With a learned potential (on structures that it relaxed and DFT didn't), we obtain for CaNb<sub>3</sub>O<sub>6</sub> (space group Immm) (ion: Li, by: interstitial, directions: 1) a MLFF-predicted migration energy E<sub>m</sub> of Li_i along the easiest route of 2.42 eV. Calculations on a neutral Mn vacancy in Pt2MnSi (space group Pnma) with DFT (r2SCAN) yield a total magnetic moment difference (cell with one vacancy minus perfect cell) of -4.5 Bohr magnetons. Calculations on zirconium molybdenum phosphate (space group Pbcn) with hybrid DFT (HSE06) yield a theoretical VBM–CBM gap of 4.83 eV. With DFT (r2SCAN), we obtain for AlCoU (11-21) (space group P-62m) (remark: on the UCo side of (11−21), O next to U, H to Co and U) a r2SCAN dissociative adsorption energy of H<sub>2</sub>O (adjacent fragments) of -2.05 eV. With DFT (r2SCAN), we obtain for Sr3GeN3 (space group R-3) an E<sub>form</sub> of -0.80 eV/atom. Calculations on Ir<sub>2</sub>Si<sub>2</sub>Th (space group P4/nmm) with DFT (r2SCAN) yield an E<sub>form</sub> of -1.16 eV/atom. Calculations on As<sub>3</sub>PSi<sub>2</sub>Zn<sub>2</sub> (space group C2) with r2SCAN+D4 yield an elastic shear modulus of 52 GPa and an E-modulus of 129 GPa. With PBEsol ΔSCF, scaled to measurement, we obtain for Sr3(BO3)P (space group P63/mmc) an estimated E<sub>abs</sub> (Ce³⁺, lowest 4f→5d) of 2.89 eV. Calculations on Co<sub>6</sub>Pd<sub>5</sub> (space group P-1) with DFT (r2SCAN) yield a bulk elastic modulus of 177 GPa. Calculations on Cu<sub>3</sub>Pd<sub>4</sub> (001) (space group C2/m) with DFT (r2SCAN) (remark: perhaps lowered by a distortion) yield a surface energy of 1.53 J/m². With r2SCAN+rVV10, we obtain for GeIn<sub>2</sub>N<sub>4</sub>Zn (001) (space group I-42m) (remark: may be polar) a surface energy of 2.47 J/m². With hybrid DFT (HSE06), we obtain for orthorhombic barium metagermanate a total magnetic moment per atom of 0.00 μB per atom. Calculations on LaNi4Bi12 (space group Im-3) with r2SCAN+rVV10 yield an E<sub>form</sub> of -0.13 eV/atom. With DFT (r2SCAN), we obtain for CaMgZn (space group Amm2) a bulk elastic modulus of 38 GPa. With hybrid DFT (HSE06), we obtain for thallium gallium ditelluride (space group I4/mcm) a theoretical VBM–CBM gap of 0.90 eV. As measured, it has a band gap of 0.84 eV (thermal gap from electrical transport). Calculations on Co<sub>2</sub>Ga<sub>4</sub>Mn (space group P4/mmm) with DFT (r2SCAN) (remark: the magnetic order is undecided) yield a total magnetic moment per atom of 0.00 μB per atom. Calculations on the Cu self-interstitial (Cu<sub>i</sub>) in CdCu<sub>2</sub>GeS<sub>3</sub>Se (space group Cm) with the study of a defect (r2SCAN, against HSE06's band edges) yield a defect formation energy (DFE) with E<sub>F</sub> at the center of the band gap, under defect-favoring growth conditions of 1.46 eV and a midgap interstitial formation energy E<sub>form</sub> relative to the elemental phase of 1.11 eV. With DFT (r2SCAN), we obtain for BaCuLaS<sub>3</sub> (space group Pnma) an elastic shear modulus of 35 GPa and an E-modulus of 89 GPa. Calculations on the (21-30) surface of Tm6CoBi2 (space group P-62m) with DFT (r2SCAN) yield a surface energy of 0.99 J/m². With DFT (r2SCAN), we obtain for O<sub>12</sub>Ta<sub>2</sub>Y<sub>5</sub> (space group C2/m) an E<sub>form</sub> of -3.63 eV/atom. Calculations on TlCaBr3 (space group Cmcm) with hybrid DFT (HSE06) yield a theoretical VBM–CBM gap of 4.52 eV. Calculations on MnTa<sub>2</sub> (001) (space group I4/mmm) (no spin) with DFT (r2SCAN) yield a vacuum work function of 4.39 eV. Calculations on B<sub>2</sub>Bi<sub>4</sub>O<sub>9</sub> (space group P2<sub>1</sub>/c) with r2SCAN+rVV10 yield a total magnetic moment per atom of 0.00 μB per atom. With DFT (r2SCAN), we obtain for In<sub>2</sub>O<sub>6</sub>Sr<sub>3</sub> (101) (space group I4/mmm) a surface energy of 0.77 J/m². Calculations on SbSc<sub>3</sub> (010) (space group Cmcm) with r2SCAN+rVV10 yield a surface energy of 1.02 J/m². With DFT (r2SCAN), we obtain for PaSc<sub>2</sub> (space group R-3m) an E<sub>form</sub> of 0.05 eV/atom. Calculations on Ge<sub>3</sub>Lu<sub>8</sub>O<sub>20</sub>V (space group P1) with DFT (r2SCAN) yield a bulk elastic modulus of 82 GPa. With r2SCAN+U, we obtain for Ba<sub>8</sub>Ca<sub>8</sub>F<sub>56</sub>Mo<sub>7</sub>Te (10-1) (space group P1) a surface energy of 0.49 J/m². Calculations on CuF<sub>6</sub>Pb (space group P-1) with hybrid DFT (HSE06) yield a theoretical minimum vertical gap between the valence and conduction bands of 2.81 eV. With r2SCAN with the RPA's correction, we obtain for a neutral N-site vacancy (V<sub>N</sub>) in Hf<sub>4</sub>N<sub>5</sub>Zr (space group I4/m) a RPA-corrected vacancy formation energy of the most electronegative element of 3.20 eV. Calculations on Al<sub>27</sub>As<sub>18</sub>Cu<sub>9</sub>Se<sub>17</sub>Te (100) (space group Pmm2) with DFT (r2SCAN) yield an ionization potential (IP) of 4.77 eV. Calculations on Ta<sub>6</sub>TiW<sub>5</sub> (space group Immm) with RPBE (remark: −2.36 eV and −2.45 eV on other faces) yield a RPBE-calculated adsorption energy E<sub>ads</sub> for CO of -2.62 eV.